Calculated properties

formula, space group, case, observed, functional, remark, result
CdHgZnSe3, Imm2, -2.25% uniaxial strain along [100], -, Stillinger-Weber (force field), -, total energy per atom referenced to zero strain 3.184 meV atom⁻¹; applied uniaxial stress (σ > 0 for tension) -1.723 GPa
ordered Sn0.75Si0.25O2, "R-3, no. 148", (0001)-plane biaxial strain: +2.4%, -, DFT (PBEsol), doubtful, average electronic part of the relative permittivity 5.751; static refractive index n(0) averaged over directions 2.398
GaAl2P3, C222, -, -, PBE0@PBE, -, computed band gap 2.91 eV
ordered Mg0.25Zn0.5Hg0.25Se, "Pmm2, no. 25", -, -, DFT (PBE), -, longest Mg–neighbour distance in the first coordination sphere 2.587 Å
CuSb2Au, "Cmmm, no. 65", using the AgSb2Au cell parameters, -, DFT (LDA), -, computed band gap 0.00 eV
ordered Sn0.5Si0.5O2, "C2/m, no. 12", -, -, PW91, -, computed lowest direct bandgap 2.749 eV
Hf2SiC3, "Cm, no. 8", -, -, DFT (r2SCAN), doubtful: it includes the strain energy of another functional's geometry, enthalpy of formation 0.28 eV atom⁻¹
ordered W0.75Mo0.25O3, "I4mm, no. 107", -, -, DFT (r2SCAN), -, volume per atom 14.0 Å3/atom
TaMoCo4Ni2, "Amm2, no. 38", (010)-plane biaxial strain: +0.8%, -, EAM (force field), -, volume per atom 12.2 Å3/atom
ordered WSe0.5Te1.5, "P-3m1, no. 164", -, -, DFT (r2SCAN), doubtful: it includes the strain energy of another functional's geometry, enthalpy of formation -0.16 eV atom⁻¹
Ru2FeTa, "Fm-3m, no. 225", -, -, PET-OMat-S (machine-learned potential), -, volume per atom 14.7 Å3/atom
Mn2NiS2Se, "P3m1, no. 156", -, -, DFT (PBEsol), doubtful, "near-Fermi-level density of states (DOS, window half-width ≈ 0.2 eV) 0.532 states/eV per atom; spin polarization around the Fermi energy 26.53 %; largest single-site spin moment (m_max) 3.735 μB"
NbW6MoPt4, "Pm, no. 6", (010)-plane biaxial strain: +2%, -, SevenNet-l3i5 (machine-learned potential), -, total energy per atom referenced to zero strain 13.10 meV atom⁻¹; half-trace of the in-plane stress tensor (compression negative) 6.238 GPa
Ti3W3SiGe2, P-62m, -, -, PET-OMat-S (machine-learned potential), without LO-TO splitting, highest Γ-point phonon frequency 469 cm⁻¹
ordered In0.5Al0.25Ga0.25P0.5As0.5, "Fmm2, no. 42", -, -, DFT (PBEsol), -, enthalpy of formation -0.30 eV atom⁻¹
antifluorite rubidium selenide, -, at 2 gigapascals, Rb2Se (Fm-3m) at ambient pressure: volume = 42.97 Å³/atom (diffraction), DFT (r2SCAN), -, volume per atom 39.2 Å3/atom
Ba2ErVO6, Fm-3m, -, -, PBE+U, -, enthalpy of formation -3.23 eV atom⁻¹
GeSb2S4, -, "sheet, on the lattice of GeSb2Se4", -, rev-vdW-DF2, doubtful, electron work function 5.43 eV
ScBiO2Te, "I4mm, no. 107", "-3% biaxial strain in (110), no Poisson relaxation", -, GW (G0W0 from PBE), -, computed lowest direct bandgap 2.540 eV
SrHF, F-43m, +0.75% biaxial strain in the (001) plane, -, DFT (PBE), -, total energy per atom referenced to zero strain 0.599 meV atom⁻¹; half-trace of the in-plane stress tensor (compression negative) 0.748 GPa
corundum-type In2O3, R-3c, +2% biaxial strain in the (11-20) plane, unstrained In2O3 (R-3c): volume = 12.61 Å³/atom (diffraction), PBE+D3(BJ), -, volume per atom 13.5 Å3/atom
VMoSSeTe2, P3m1, at 1.5 GPa, -, PBE+D3(BJ), -, computed band gap 0.00 eV
Cu6GaSn, Pmm2, +0.8% biaxial strain in the (001) plane, -, DFT (PBEsol), "doubtful: the k-mesh, or the interpolation on it, may be too coarse", "near-Fermi-level density of states (DOS, window half-width ≈ 0.2 eV) 0.291 states/eV per atom"
Mo2SSe2Te, P3m1, -, -, GW (G0W0 from PBE), -, computed band gap 0.86 eV